We ran a Pourbaix diagram (r²SCAN, with tabulated energies of ions and oxides) on scheelite-type BaMoO₄ [I4₁/a] (pH: 7) and found that its thermodynamic driving force for aqueous decomposition at pH 7 and a potential of 1.23 V is 0.02 eV per atom, its dissolved plus gaseous atom fraction on an O- and H-free basis (pH = 7, E = 1.23 V) is 100 % and its volume of oxygen-bearing solid decomposition products relative to the original volume at 1.23 V and pH 7 is 0.0.
When Hf₁₁Ga₁₀ [I4/mmm] (pH: 7) is calculated with a Pourbaix diagram (r²SCAN, with tabulated energies of ions and oxides), the thermodynamic driving force for aqueous decomposition at pH 7 and a potential of 1.23 V is 7.81 eV per atom, the dissolved plus gaseous atom fraction on an O- and H-free basis (pH = 7, E = 1.23 V) is 0.00 % and the volume of oxygen-bearing solid decomposition products relative to the original volume at 1.23 V and pH 7 is 1.7.
When pyrochlore Ca₂Ir₂O₇ (pH: 7) is calculated with a Pourbaix diagram (r²SCAN, with tabulated energies of ions and oxides), the thermodynamic driving force for aqueous decomposition at pH 7 and a potential of 1.23 V is 0.17 eV per atom, the dissolved plus gaseous atom fraction on an O- and H-free basis (pH = 7, E = 1.23 V) is 50 % and the volume of oxygen-bearing solid decomposition products relative to the original volume at 1.23 V and pH 7 is 0.5.
We ran a Pourbaix diagram (r²SCAN, with tabulated energies of ions and oxides) on CaAu3Si [P4/nmm] (pH: 7) and found that its thermodynamic driving force for aqueous decomposition at pH 7 and a potential of 1.23 V is 2.79 eV per atom, its dissolved plus gaseous atom fraction on an O- and H-free basis (pH = 7, E = 1.23 V) is 40 % and its volume of oxygen-bearing solid decomposition products relative to the original volume at 1.23 V and pH 7 is 0.0.
When Hf₂Sb₃Te [Cm] (pH: 7) is calculated with a Pourbaix diagram (r²SCAN+rVV10, with tabulated energies of ions and oxides), the thermodynamic driving force for aqueous decomposition at pH 7 and a potential of 1.23 V is 6.09 eV per atom, the dissolved plus gaseous atom fraction on an O- and H-free basis (pH = 7, E = 1.23 V) is 67 % and the volume of oxygen-bearing solid decomposition products relative to the original volume at 1.23 V and pH 7 is 0.5.
When Mg₂Rh₄GaGe [P4/mmm] (pH: 7) is calculated with a Pourbaix diagram (r²SCAN, with tabulated energies of ions and oxides), the thermodynamic driving force for aqueous decomposition at pH 7 and a potential of 1.23 V is 3.40 eV per atom, the dissolved plus gaseous atom fraction on an O- and H-free basis (pH = 7, E = 1.23 V) is 38 % and the volume of oxygen-bearing solid decomposition products relative to the original volume at 1.23 V and pH 7 is 1.4.
When In2BiTe [R-3m] (pH: 7) is calculated with a Pourbaix diagram (r²SCAN+rVV10, with tabulated energies of ions and oxides), the thermodynamic driving force for aqueous decomposition at pH 7 and a potential of 1.23 V is 3.80 eV per atom, the dissolved plus gaseous atom fraction on an O- and H-free basis (pH = 7, E = 1.23 V) is 0.00 % and the volume of oxygen-bearing solid decomposition products relative to the original volume at 1.23 V and pH 7 is 1.4.
We ran a Pourbaix diagram (r²SCAN, with tabulated energies of ions and oxides) on ordered Mg₁.₅Zn₀.₅Au [P3̄m1] (pH: 7) and found that its thermodynamic driving force for aqueous decomposition at pH 7 and a potential of 1.23 V is 3.48 eV per atom, its dissolved plus gaseous atom fraction on an O- and H-free basis (pH = 7, E = 1.23 V) is 67 % and its volume of oxygen-bearing solid decomposition products relative to the original volume at 1.23 V and pH 7 is 0.0.
When TiTa₅C₆ [C2/m] (pH: 7) is calculated with a Pourbaix diagram (r²SCAN, with tabulated energies of ions and oxides), the thermodynamic driving force for aqueous decomposition at pH 7 and a potential of 1.23 V is 6.32 eV per atom, the dissolved plus gaseous atom fraction on an O- and H-free basis (pH = 7, E = 1.23 V) is 50 % and the volume of oxygen-bearing solid decomposition products relative to the original volume at 1.23 V and pH 7 is 1.8.
We ran a Pourbaix diagram (r²SCAN, with tabulated energies of ions and oxides) on Sn₂O₃ [R3̄] (pH: 7) and found that its thermodynamic driving force for aqueous decomposition at pH 7 and a potential of 1.23 V is 0.60 eV per atom, its dissolved plus gaseous atom fraction on an O- and H-free basis (pH = 7, E = 1.23 V) is 0.00 % and its volume of oxygen-bearing solid decomposition products relative to the original volume at 1.23 V and pH 7 is 0.8.
When Ta₂Mn [I4/mmm] (pH: 7) is calculated with a Pourbaix diagram (r²SCAN, with tabulated energies of ions and oxides), the thermodynamic driving force for aqueous decomposition at pH 7 and a potential of 1.23 V is 8.14 eV per atom, the dissolved plus gaseous atom fraction on an O- and H-free basis (pH = 7, E = 1.23 V) is 0.00 % and the volume of oxygen-bearing solid decomposition products relative to the original volume at 1.23 V and pH 7 is 2.4.
We ran a Pourbaix diagram (r²SCAN, with tabulated energies of ions and oxides) on Sr3Hg2 [P4/mbm] (pH: 7) and found that its thermodynamic driving force for aqueous decomposition at pH 7 and a potential of 1.23 V is 4.52 eV per atom, its dissolved plus gaseous atom fraction on an O- and H-free basis (pH = 7, E = 1.23 V) is 100 % and its volume of oxygen-bearing solid decomposition products relative to the original volume at 1.23 V and pH 7 is 0.0.
When SrIr₄B₄ [P4₂/n] (pH: 7) is calculated with a Pourbaix diagram (r²SCAN, with tabulated energies of ions and oxides), the thermodynamic driving force for aqueous decomposition at pH 7 and a potential of 1.23 V is 4.21 eV per atom, the dissolved plus gaseous atom fraction on an O- and H-free basis (pH = 7, E = 1.23 V) is 56 % and the volume of oxygen-bearing solid decomposition products relative to the original volume at 1.23 V and pH 7 is 1.1.
When Ca₂YO₃ [Immm] (pH: 7) is calculated with a Pourbaix diagram (r²SCAN, with tabulated energies of ions and oxides), the thermodynamic driving force for aqueous decomposition at pH 7 and a potential of 1.23 V is 1.19 eV per atom, the dissolved plus gaseous atom fraction on an O- and H-free basis (pH = 7, E = 1.23 V) is 100 % and the volume of oxygen-bearing solid decomposition products relative to the original volume at 1.23 V and pH 7 is 0.0.
We ran a Pourbaix diagram (r²SCAN, with tabulated energies of ions and oxides) on Fe₂Co₃Al [P3̄m1] (pH: 7) and found that its thermodynamic driving force for aqueous decomposition at pH 7 and a potential of 1.23 V is 3.71 eV per atom, its dissolved plus gaseous atom fraction on an O- and H-free basis (pH = 7, E = 1.23 V) is 0.00 % and its volume of oxygen-bearing solid decomposition products relative to the original volume at 1.23 V and pH 7 is 2.7.
When KCuO2 [Cmcm] (pH: 7) is calculated with a Pourbaix diagram (r²SCAN+U, with tabulated energies of ions and oxides), the thermodynamic driving force for aqueous decomposition at pH 7 and a potential of 1.23 V is 0.35 eV per atom, the dissolved plus gaseous atom fraction on an O- and H-free basis (pH = 7, E = 1.23 V) is 50 % and the volume of oxygen-bearing solid decomposition products relative to the original volume at 1.23 V and pH 7 is 0.3.